Computed values

Compound	Symmetry	measured	Theory	Result
RuZnGaAl	F-43m	-	HSE03	V/N 14 Å3/atom
ordered Zn₀.₂Cd₀.₈S₀.₄Se₀.₆	Imm2, no. 44	-	TASK	electron effective mass 0.18 m0
Ag3PS4	I-42m	Ag3PS4 (Pmn21): band gap = 2.43 eV (powder, diffuse reflectance)	GW (G0W0 from PBEsol)	theoretical min. direct gap 2.148 eV
Cs₃NaS	Pm3̄m, no. 221	-	HSE06	theoretical bandgap 0.6 eV